Simulation summary

Q: What does HSE06 give for Co4NiRu3 (C222)?
A: The net spin moment is 1.57 μB per atom.

Task: estimate the r2SCAN result for RhSbV (F-43m) (under an applied pressure of 7.5 GPa).
Answer: net spin moment 0.33 μB per atom

Q: What does BEEF-vdW give for Al2CuNi (P4/mmm) (in the NiPtAl2 lattice)?
A: The net spin moment is 0.00 μB per atom.

Q: What does HSE06 give for Co2Mg2Y (I4/mmm)?
A: The net spin moment is 0.64 μB per atom.

Q: What does r2SCAN+SOC give for BNiRh2Ti (P4/mmm)?
A: The net spin moment is 0.18 μB per atom.

Q: What does MS-B86bl give for MnCo5Ni2 (I4/mmm)?
A: The net spin moment is 1.69 μB per atom.

Q: What does HSE06 give for CoGaNi2 (P4/mmm) (-3% strain applied along the [001] axis)?
A: The net spin moment is 0.86 μB per atom.

Task: estimate the LDA result for CoPt3 (C2/m) (+2.4% (001) biaxial strain).
Answer: net spin moment 0.71 μB per atom
As measured, unstrained Co0.25Pt0.75 (Pm-3m) has a saturation moment per atom of 0.7 μB.

Task: estimate the r2SCAN result for CoNi5PtRu (P4/mmm).
Answer: net spin moment 1.05 μB per atom

Task: estimate the WC result for Cr2MnSe4 (P-1) (-3% (001) biaxial strain).
Answer: net spin moment 0.00 μB per atom

Task: estimate the r2SCAN result for GaInMo2O8 (Imm2).
Answer: net spin moment 0.17 μB per atom

Task: estimate the rev-vdW-DF2 result for Al6Fe4IrRu (I4/mmm).
Answer: net spin moment 0.24 μB per atom

Task: estimate the PBEsol result for Zr2Fe2Sn (Cmmm).
Answer: net spin moment 0.32 μB per atom

Task: estimate the PBEsol result for Co3PdRh (Cmmm).
Answer: net spin moment 1.21 μB per atom

Q: What does LDA give for NiGaO3 (P63/mmc)?
A: The net spin moment is 0.20 μB per atom.

Q: What does SCAN give for RuTi2 (P-3m1)?
A: The net spin moment is 0.43 μB per atom.

Q: What does PBEsol give for Al6Cu2Fe3Ru (I4mm)?
A: The net spin moment is 0.02 μB per atom.

Q: What does rev-vdW-DF2 give for CoNi2Sc3 (P4/mmm)?
A: The net spin moment is 0.04 μB per atom.

Task: estimate the PBEsol result for AuV (P4/nmm) (in the TiAu lattice).
Answer: net spin moment 0.33 μB per atom

Q: What does PBEsol+U give for ClSTb (P4/nmm)?
A: The net spin moment is 1.98 μB per atom.

Task: estimate the r2SCAN+D3(BJ) result for IrClBr3 (Cc).
Answer: net spin moment 0.20 μB per atom

Q: What does PBEsol give for CoMn5Pt2 (I4/mmm) (remark: doubtful)?
A: The net spin moment is 0.50 μB per atom.

Q: What does HSE03 give for CoMn2Sn (F-43m)?
A: The net spin moment is 2.27 μB per atom.
When it is measured, the saturation moment per atom is 0.745 μB (polycrystal, 5 K, SQUID).

Q: What does LDA give for CrAg3Se4 (P-43m)?
A: The net spin moment is 0.00 μB per atom.

Q: What does HSE12 give for Mn2S6Ta (C2/m)?
A: The net spin moment is 0.73 μB per atom.

Task: estimate the r2SCAN result for Co2GaGe (Fm-3m) (+1.5% biaxial strain in the (001) plane).
Answer: net spin moment 0.37 μB per atom

Q: What does PBEsol give for Co4Zn (I4/m)?
A: The net spin moment is 1.19 μB per atom.

Q: What does r2SCAN give for CsMnSe2 (I-4m2)?
A: The net spin moment is 1.00 μB per atom.

Q: What does PBEsol give for HfVSe4 (P2/m)?
A: The net spin moment is 0.19 μB per atom.

Task: estimate the RS-DDH result for NiO8Re2 (P-3m1) (+2% (0001) biaxial strain).
Answer: net spin moment 0.18 μB per atom

Task: estimate the HISS result for FeInLa2O6 (R-3) (in the La2GaFeO6 lattice).
Answer: net spin moment 0.50 μB per atom

Task: estimate the HSE06 result for Na4Ni3Pd3 (Cm).
Answer: net spin moment 0.31 μB per atom